Calculations on MgO$_{6}$Sr$_{2}$Te (space group I4/m) with a fit to the RPA's screening (on r2SCAN's bands) yield an inverse range of the dielectric screening of 1.47 Å⁻¹.

With r2SCAN, we obtain for CaAu$_{5}$ intermetallic (space group F-43m) a bulk resistivity at room temperature of 31 micro-ohm cm.

Calculations on Ac2HPO2 (space group Imm2) with r2SCAN+D4 yield a K$_{0}$ of 66 GPa.

Experimentally, SrMnO3 (Pm-3m) has an electronic permittivity of 7.6 (cubic perovskite, ceramic, 300 K, infrared reflectivity above the phonon frequencies). Calculations on strontium manganite (space group Pm-3m) with r2SCAN+U with independent particles and r2SCAN+U's gap yield a polarization anisotropy of the absorption onset of 0.00 eV, a high-frequency dielectric constant ε$_{∞}$ in the independent-particle approximation of 8.76, a linear absorption coefficient at a wavelength of 589 nm of 31.60 per μm and a theoretical maximum solar cell efficiency for a film 50 nm thick of 14.7 %.

With HSE06, we obtain for BaF$_{5}$NW (space group Pna2$_{1}$) a mean atomic volume of 15 Å³ per atom.

Calculations on the calcium yttrium copper oxide Ca$_{2}$YCu$_{3}$O$_{6}$ (space group C2/m) with r2SCAN yield a mass per unit volume of 5.38 g/cm3, a signed distance to the hull of all other phases (positive above) of 69 meV per atom, an energy of cohesion of 5.23 eV atom⁻¹ and a density of states at the Fermi level of 0.14 per eV per atom.

Calculations on InSi2P (space group P21) with r2SCAN, of the electrons alone, at long wavelengths yield a linear birefringence of 0.059 and an optical refractive index of 3.502.

With r2SCAN+rVV10, we obtain for CaS$_{4}$Sb$_{2}$ (space group C2/m) a mean atomic volume of 28 Å³ per atom.